Simulation summary

HSE predicts that N-site S (S(N)) (4-fold site) in monoclinic TaBa5N4F2 (space group #8) (sublattice concentration 1/12) (remark: doubtful: the cell isn't fully relaxed) has a density of states within about 0.4 eV of the Fermi energy of 0.180 states/eV per atom.
GGA-PBEsol gives Sb-site In (In(Sb)) in cubic Ti3Sb (sublattice concentration 1/8) a density of states within about 0.4 eV of the Fermi energy of 1.462 states/eV per atom.
r²SCAN predicts that CoNi (space group R-3m) has a density of states within about 0.4 eV of the Fermi energy of 0.995 states/eV per atom, a spin polarization P close to the Fermi level of -73.05 % and a largest on-site spin moment of 1.907 μ_B. Experimentally, CoNi (alloy, Fm-3m) has an ordered moment of 1.8 μB (for Co, neutron diffuse scattering).
GGA-PBEsol gives Si-site Pb (Pb(Si)) in A15 trivanadium silicide (25% Pb substitution) a density of states within about 0.4 eV of the Fermi energy of 1.126 states/eV per atom.
HSE gives a neutral Zn-on-As antisite defect (Zn(As)) (5-fold site) in tetragonal ZnPd4Ba2As3 (space group #115) (30-site supercell) a density of states within about 0.4 eV of the Fermi energy of 0.340 states/eV per atom.
HISS predicts that a neutral Au monovacancy (V(Au)) in tetragonal Cu2AuMg (space group #123) (32-site supercell) has a density of states within about 0.4 eV of the Fermi energy of 0.228 states/eV per atom.
GGA-PBEsol gives a neutral vanadium monovacancy (v(V)) (site 2 of 2) in tetragonal RuV5Si2 (space group #115) (32-site supercell) a density of states within about 0.4 eV of the Fermi energy of 0.714 states/eV per atom.
r²SCAN predicts that C-site P (P(C)) in rhombohedral Cr2C (dichromium carbide) (space group #166) (14.3% P substitution) has a density of states within about 0.4 eV of the Fermi energy of 0.871 states/eV per atom.
r²SCAN predicts that the neutral H interstitial (H(i)) in rhombohedral Rh2Y3 (space group #148) (30-site supercell) has a density of states within about 0.4 eV of the Fermi energy of 0.614 states/eV per atom.
HSE predicts that tetragonal Al4Pt3IrY2 (space group #115) has a density of states within about 0.4 eV of the Fermi energy of 0.445 states/eV per atom.
optB88-vdW gives a neutral Pd-on-Ta antisite defect (Pd(Ta)) in tetragonal PdNb6Ta (space group #139) (32-site supercell) a density of states within about 0.4 eV of the Fermi energy of 0.969 states/eV per atom.
r²SCAN predicts that a neutral S vacancy (site 3 of 4) in Bi5S7 (space group C2/m) (36-atom cell) has a density of states within about 0.4 eV of the Fermi energy of 0.199 states/eV per atom.
r²SCAN+D3(BJ)-ATM predicts that La-site Hf (Hf(La)) in tetragonal Zn2ScLa (space group #123) (sublattice concentration 1/8) has a density of states within about 0.4 eV of the Fermi energy of 0.845 states/eV per atom.
HSE predicts that tetragonal Rh5Ru4 (space group #139) has a density of states within about 0.4 eV of the Fermi energy of 0.719 states/eV per atom.
r²SCAN predicts that a neutral Sb interstitial (Sb(i)) in tetragonal AuNi4La2Sb3 (space group #115) (30-site supercell) has a density of states within about 0.4 eV of the Fermi energy of 0.503 states/eV per atom.
GGA-PBEsol predicts that tetragonal CoBaGe (space group #129) has a density of states within about 0.4 eV of the Fermi energy of 0.796 states/eV per atom.